DFT results

Crystal  Symmetry  Functional  Remark  Highest-frequency Γ mode without LO–TO splitting [cm⁻¹]  measured
ordered Mg0.75Zn0.25Te  I-42m  HSEsol  without LO-TO splitting  277  -
Sc3O4Br  Cmcm  r²SCAN  without LO-TO splitting  652  -
Mg3Li2Si2  R3m  r2SCANh  without LO-TO splitting  403  -
Pb3Mg3TeO14P2  P321  r2SCANh  without LO-TO splitting  1071  -
Ga2Mg2SrN4  P4/m  r²SCAN  without LO-TO splitting  749  -
HfY2O5  Pnma  r²SCAN  without LO-TO splitting  669  -
ordered Mg0.75Zn0.25O  Cm  r2SCAN+rVV10  without LO-TO splitting  559  -
dysprosium niobate  I4_1/amd  r²SCAN  without LO-TO splitting  912  -
IrSr3O6  P2_1/c  r²SCAN  without LO-TO splitting  730  -
Ga2TeS2  I4_1md  r²SCAN  without LO-TO splitting  383  -
Zr3GeO8  I-42m  r2SCANh  without LO-TO splitting  780  -
Fe4MnZnO8  F-43m  r2SCAN+U  without LO-TO splitting  648  -
tricalcium tungstate  R-3  HSE  without LO-TO splitting  828  Ca3WO6 (P21/c): highest zone-centre phonon 811 cm⁻¹ (powder, Raman)
Nd2PbSi2Se8  Cc  r2SCAN+rVV10  without LO-TO splitting  440  -
lead orthogermanate  P4_2/mbc  r²SCAN  without LO-TO splitting  663  -
InCuGeSe4  I-4  r2SCAN+rVV10  without LO-TO splitting  272  -
Ba3GeO4  Pmn2_1  r2SCANh  without LO-TO splitting  651  -
TaCu2KSe4  Ama2  r2SCAN+rVV10  without LO-TO splitting  293  -
ordered Mg0.5Hg0.5Te  R3m  HSEsol  without LO-TO splitting  249  -
cubic scandia  -  r²SCAN  without LO-TO splitting  667  highest zone-centre phonon 669 cm⁻¹ (powder, Raman)
Fe5P4O16  P-1  r2SCAN+U  without LO-TO splitting  1168  -
CdHg4As2I4  P2_1  r2SCAN+rVV10  without LO-TO splitting  262  -
chalcopyrite cadmium silicon arsenide  I-42d  r2SCANh  without LO-TO splitting  394  -
LuAl(BO3)2  R-3  HSE  without LO-TO splitting  1282  -